We ran r²SCAN on SrLa2 in I4/mmm and found that its volume per atom is 42.5 Å³ per atom.

We ran SevenNet-l3i5 (machine-learned potential) on NaAlSe2 in I4/mcm and found that its volume per atom is 23.5 Å³ per atom. In experiments on NaAlSe2 (C2/c), the volume is 24.88 Å³/atom (diffraction).

When Ti4CN3 in R-3m is calculated with r²SCAN, the volume per atom is 9.6 Å³ per atom.

When PdPt2Bi2 in R-3m is calculated with r2SCAN+SOC, the volume per atom is 21.4 Å³ per atom.

We ran SevenNet-l3i5 (machine-learned potential) on Zr5MoN6 in P-6m2 and found that its volume per atom is 11.9 Å³ per atom.

We ran r²SCAN on Fr2CsI3Cl6 in C2/m and found that its volume per atom is 37.1 Å³ per atom.

When tetragonal YC2 (-1% biaxial strain parallel to (001)) is calculated with r²SCAN, the volume per atom is 13.7 Å³ per atom. Experimentally, unstrained YC2 (I4/mmm) has a volume of 13.95 Å³/atom (diffraction).

When MgHg2Zn3Te6 in P3m1 is calculated with r²SCAN, the volume per atom is 31.7 Å³ per atom.

We ran HSE06 on CaRu2S5O in Cm and found that its volume per atom is 16.7 Å³ per atom.

When In3Al2As2NP2 in Cm is calculated with GGA-PBEsol, the volume per atom is 21.7 Å³ per atom.

We ran GFN1-xTB (tight binding) on In6PAs4Sb in P3m1 and found that its volume per atom is 28.8 Å³ per atom.

We ran r²SCAN on GeSi5 in I-4m2 and found that its volume per atom is 20.5 Å³ per atom.

We ran HSEsol on NaTlSe2S in Cm and found that its volume per atom is 27.2 Å³ per atom.

When WNi3Zn2 in P4/mmm is calculated with r²SCAN, the volume per atom is 12.1 Å³ per atom.

When ordered Cd0.5Zn0.5Se0.5Te0.5 in P3m1 (-1.5% biaxial strain parallel to (0001)) is calculated with r2SCAN+D3(BJ)+SOC, the volume per atom is 27.6 Å³ per atom.

When Gd3GaO6 in Cm is calculated with r²SCAN, the volume per atom is 15.0 Å³ per atom. Measurements on Gd3GaO6 (Cmc21) find a volume of 13.89 Å³/atom (diffraction).

We ran GGA-PBEsol on ordered MgSe0.25Te0.75 in I-42m (+0.8% biaxial strain parallel to (001)) and found that its volume per atom is 31.6 Å³ per atom.

We ran r2SCAN+SOC on CsKNaLuF6 in I-4 and found that its volume per atom is 17.1 Å³ per atom.

We ran r2SCAN+D3(BJ) on ScSCl in Pmmn and found that its volume per atom is 22.9 Å³ per atom.

We ran AM05 on NaLiTe in F-43m and found that its volume per atom is 28.3 Å³ per atom. In the lab, NaLiTe (Pnma) shows a volume of 25.07 Å³/atom (diffraction).

We ran HSE06 on ZrIrCoAl in F-43m and found that its volume per atom is 15.2 Å³ per atom.

We ran GGA-PBEsol on hexagonal VB2 and found that its volume per atom is 7.7 Å³ per atom. In the lab, it shows a volume of 7.82 Å³/atom (diffraction).

When ordered Ga0.75Al0.25N in I-42m (-4.5% [001] uniaxial strain) is calculated with r²SCAN, the volume per atom is 11.0 Å³ per atom.

When SrI2 in P-62m is calculated with AM05, the volume per atom is 37.4 Å³ per atom. Experiment gives SrI2 (Pbca) a volume of 41.45 Å³/atom (diffraction).

We ran r²SCAN on Zr4InSnN2 in P-6m2 and found that its volume per atom is 17.4 Å³ per atom.

When Ge2BiSbSe5 in R3m is calculated with vdW-DF3-opt1, the volume per atom is 25.5 Å³ per atom.

When RhNi2Ag3 in P4/mmm is calculated with GGA-PBEsol, the volume per atom is 14.0 Å³ per atom.

When HgNO2 in P2_1/c (at 1.5 GPa) is calculated with PET-MAD-S 1.6+D3(BJ) (machine-learned potential), the volume per atom is 15.7 Å³ per atom.

When AgSnSb in F-43m is calculated with LDA, the volume per atom is 25.0 Å³ per atom.

When Ga2AlAsN2 in P3m1 is calculated with PET-MAD-S 1.6 (machine-learned potential), the volume per atom is 14.2 Å³ per atom.

We ran GGA-PBEsol on CoNiGeSi3 in R3m (-0.8% [0001] uniaxial strain) and found that its volume per atom is 13.1 Å³ per atom.

We ran GGA-PBEsol on Al4P3Sb in Amm2 and found that its volume per atom is 22.4 Å³ per atom.